Simulation summary

crystal & symmetry & method & V(300 K) from r2SCAN with phonon contributions [Å³/atom] & experiment \\
\hline
monoclinic RuNdCa2O6 & No. 7 & r2SCAN+rVV10, at 300 K with vibrations & 13.03 & - \\
cubic Zn7Mo & No. 225 & r2SCAN, at 300 K with vibrations & 14.50 & - \\
cubic OsCa2H6 & No. 225 & r2SCAN, at 300 K with vibrations & 10.79 & - \\
tetragonal PbPd5As & No. 123 & r2SCAN, at 300 K with vibrations & 16.99 & - \\
hexagonal Ni4CaB & No. 191 & r2SCAN, at 300 K with vibrations & 12.36 & volume = 12.68 Å³/atom (diffraction) \\
K2Al2O(OH)6 & Aea2 & r2SCAN, at 300 K with vibrations & 11.49 & - \\
tetragonal Co4Fe & No. 87 & r2SCAN, at 300 K with vibrations & 11.24 & - \\
orthorhombic In2RhNd & No. 63 & r2SCAN, at 300 K with vibrations & 22.84 & - \\
zinc-blende beryllium polonide & - & r2SCAN, at 300 K with vibrations & 25.60 & - \\
sibirskite (CaBO3H) & - & r2SCAN, at 300 K with vibrations & 10.70 & volume = 10.61 Å³/atom (diffraction) \\
monoclinic zirconium oxide & - & r2SCAN, at 300 K with vibrations & 11.91 & volume = 11.72 Å³/atom (diffraction) \\
orthorhombic VMgO3 & No. 63 & r2SCAN, at 300 K with vibrations & 13.96 & VMgO3 (Cmmm): volume = 13.88 Å³/atom (diffraction) \\
tetragonal Ta2TiB2 & No. 127 & r2SCAN, at 300 K with vibrations & 12.25 & - \\
ilmenite-type calcium metastannate & - & r2SCAN, at 300 K with vibrations & 13.51 & volume = 13.29 Å³/atom (diffraction) \\
Ti5Te4 & I4/m & r2SCAN, at 300 K with vibrations & 22.04 & volume = 21.65 Å³/atom (diffraction) \\
Li4AgF5 & R-3m & r2SCAN, at 300 K with vibrations & 9.50 & - \\